Simulation summary

Al2PSb in R3m, at 2 GPa / GW (G0W0 from PBE) / theoretical bandgap energy: 1.16 eV
InCuO in Cmme / LAK / theoretical bandgap energy: 0.00 eV
InGaAlN3 in Imm2 / PBEsol / theoretical bandgap energy: 1.16 eV
CdMgZn2Se4 in P-42m / HSE06@PBE / theoretical bandgap energy: 2.10 eV
21R-SiC in R3m, +2% biaxial strain in the (0001) plane / PBE+D3(BJ) / theoretical bandgap energy: 1.73 eV; vs expt.: unstrained SiC (21R, R3m): band gap 2.86 eV (4.2 K, indirect, exciton gap (exciton binding energy not added))
h-BN in P63/mmc / HSE06 / theoretical bandgap energy: 4.80 eV; vs expt.: band gap 5.8 eV (hexagonal, 298 K)
monoclinic Nb6C5, +1.2% biaxial strain in the (001) plane / PBEsol / theoretical bandgap energy: 0.00 eV; vs expt.: unstrained Nb6C5 (phase not stated): band gap 0 eV (a metal, no gap)
InGaO3 in R-3, +0.8% uniaxial strain along [0001] / PW91 / theoretical bandgap energy: 1.81 eV; vs expt.: unstrained InGaO3 (β-Ga2O3 type, C2/m): band gap 3.3 eV (approximate)
Nb2CN in Pmmm / SCAN / theoretical bandgap energy: 0.00 eV
CaV2O6 in C2/m, at 3 GPa / PBEsol / theoretical bandgap energy: 2.68 eV
YInAl2O6 in R32, -3% biaxial strain in the (0001) plane / rSCAN / theoretical bandgap energy: 2.97 eV
GaZnAlO4 in R3m / PBE / theoretical bandgap energy: 2.00 eV
LaYH6O6 in P-6 / MS2 / theoretical bandgap energy: 4.06 eV
AlSb / PBE / theoretical bandgap energy: 1.22 eV; vs expt.: band gap 1.62 eV (zincblende)
ordered Mg0.5Zn0.5O in P3m1, +1.5% uniaxial strain along [11-20] / PBE0 / theoretical bandgap energy: 4.18 eV; vs expt.: Mg0.5Zn0.5O (alloy): band gap 4.5 eV (film)
ordered Ge0.5Sn2.5N4 in F-43m / rev-vdW-DF2 / theoretical bandgap energy: 0.36 eV
anatase TiO2, at 12 GPa / HSE03 / theoretical bandgap energy: 3.25 eV; vs expt.: TiO2 (I41/amd) at ambient pressure: optical gap 3.2 eV (the edge, not the first allowed direct transition, at room temperature, by optical absorption)
CdI2-type SnSe2 / PBE+D3(BJ) / theoretical bandgap energy: 0.33 eV; vs expt.: band gap 1.23 eV (piezoreflectance and absorption)
CaBi2SnO6 in R-3, -1.5% biaxial strain in the (0001) plane / PBE+D3(BJ) / theoretical bandgap energy: 2.30 eV
HfVO4 in I-4m2 / PBE+U / theoretical bandgap energy: 0.00 eV
In2AsBr in P-6m2 / LDA / theoretical bandgap energy: 0.21 eV
TaNb3C2N2 in I4/mmm, -1% biaxial strain in the (001) plane / r2SCAN / theoretical bandgap energy: 0.00 eV
FeIr3Ni2 in P3m1 / r2SCAN / theoretical bandgap energy: 0.00 eV
Nb2W2S5TeSe2 in Pm, +3.38% shear strain between [010] and [100] / GFN1-xTB (tight binding) (remark: doubtful: it relaxed to a cell whose proportions differ from the given one's by over 8%) / theoretical bandgap energy: 0.00 eV